{"compound": "Ti₄CN₃", "space_group": "C2/m", "system": "(010)-plane biaxial strain: +2%, cell clamped out of plane", "method": "GFN1-xTB (tight binding)", "energy relative to the unstrained cell [meV/atom]": 13.23, "mean in-plane stress, positive in tension [GPa]": 10.30}
{"compound": "Ga₂Al₃YN₆", "space_group": "P3m1", "system": "biaxial ε_∥ = -1.2%, (0001) plane", "method": "DFT (PBEsol)", "strain normal to the (0001) plane [%]": 0.386}
{"compound": "Co₃Ir₄Ru", "space_group": "P2", "system": "under +4.5% shear between [001] and [010]", "method": "DFT (PBE)", "net magnetic moment [μB/atom]": 0.59}
{"compound": "Ga₄NP₂As", "space_group": "Amm2", "system": "under 8 GPa", "method": "revTPSS", "density of states within about 0.2 eV of the Fermi level [states/eV per atom]": 0.085}
{"compound": "Sr2ZrRuO6", "space_group": "P4/mbm", "system": "+2% uniaxial strain along [110]", "method": "DFT (r2SCAN)", "density of states within about 0.4 eV of the Fermi level [states/eV per atom]": 0.364}
{"compound": "ordered AlIn₀.₅Ga₀.₅S₃", "space_group": "P6̄m2", "method": "DFT (r2SCAN)", "formation energy [eV/atom]": -0.70}
{"compound": "BiSbSTe₂", "space_group": "Cm", "method": "PET-OMAD-S (machine-learned potential)", "volume [Å³/atom]": 29.9}
{"compound": "high quartz (SiO₂)", "system": "biaxial ε_∥ = -1.2%, (101̄0) plane", "method": "non-SCC DFTB (tight binding)", "volume [Å³/atom]": 12.9, "experiment": "unstrained SiO2 (P6222): volume 13.23 Å³/atom (diffraction)"}